Computed values

Zr13Pd11Cu2Pb13 (P1) | r2SCAN | V/N 22 A^3/atom
CuO (P42/mmc, no. 131) | r²SCAN+U+rVV10 | D_calc 6.18 g cm⁻³ | decomposition energy (negative if stable) 14 meV per atom [experimental value: CuO (C2/c): density = 6.4 g/cm³ (293 to 298 K)]
IrBa3O6 (P21/c, no. 14) | r2SCAN | decomposition energy (negative if stable) -8 meV per atom
Ge2SiN4 (R-3, no. 148) | r2SCAN | bulk modulus B 217 GPa
Ga4ZnCo5 (P4/mmm, no. 123) | r2SCAN | bulk modulus B 159 GPa
Ca2ZnAl (Pmc21), (011) surface | r2SCAN (remark: on the second side of (011), with the saddle 0.14 eV below the gas) | dissociative adsorption barrier of gas-phase NH3 (r2SCAN) 0.00 eV
gamma-MoCuO4 | r²SCAN+U (on a learned potential's structures, which DFT didn't relax again where its forces were small, with any size correction from that potential's own relaxations) (remark: here with no correction for the supercell's size) | diffusion barrier of oxygen vacancies along the easiest route 1.53 eV
SrBa3Li4P4 (P-3m1, no. 164) | HSE06 | calculated band-gap energy 1.7 eV
MoBS3 (P-3m1, no. 164) | r²SCAN+rVV10 | E_f -0.8 eV per atom
CoPdO2 (P63/mmc) | r²SCAN+U | calculated band-gap energy 0.0 eV [experimental value: CoPdO2 (R-3m): band gap = 0 eV (a metal, no gap)]
post-perovskite Fe2O3 (Cmcm, no. 63) | HSE06 | magnetic moment per atom 0.0 Bohr magnetons per atom [experimental value: Fe2O3 (γ (maghemite), cubic): saturation moment per atom = 0.48 μB]
(20-21) InZr2N MAX phase surface | r2SCAN | E_surf 1.6 J m⁻²
RbTeOF5 (P1, no. 1) | derived from HSE06, and from the study of self-trapping (r²SCAN, with the carrier's self-interaction removed), with any spin-orbit correction | calculated Eg (incl. any SOC shift) − STH level depth 1.91 eV
(01-14) Sc3Li2RbO6 surface (P-3m1, no. 164) | r²SCAN+rVV10 | semilocal IP 4.79 eV | electron affinity (semilocal DFT) 0.84 eV
Cs5As3O10 (P41212), neutral O vacancy | r2SCAN | change in net magnetic moment per vacancy 0.00 μB
(100) Au2Pt2IrRu2 surface (Pnma, no. 62) | r2SCAN | r2SCAN-calculated fluorine adsorption energy ΔE_F 1.33 eV
LiB6C (Immm, no. 71) | HSE06 | calculated band-gap energy 3.5 eV
(310) Al12Cd4Mg13 surface (I-43m, no. 217) | PBEsol | E_surf 0.8 J m⁻²
Zn2Mg7As2Te6 (P-4m2, no. 115), point defect Va_Te (q = 0) | r²SCAN+rVV10 | change in net magnetic moment per vacancy 0.00 μB
Cu8HgCd15In7BS32 (P1) | r²SCANh | E_f -0.7 eV per atom
RbY3C5N10 (P21/m, no. 11) | HSE06 | calculated direct band gap 3.76 eV
SnPt5P (P4/mmm, no. 123) | r2SCAN | V/N 16 A^3/atom
(100) GeAs surface (C2/m, no. 12) | r2SCAN | IP 5.5 eV
HfAg2TeO6 (P-31c, no. 163) | r2SCAN | D_calc 7.25 g cm⁻³ | decomposition energy (negative if stable) 38 meV per atom | cohesive energy (E_coh) 4.72 eV per atom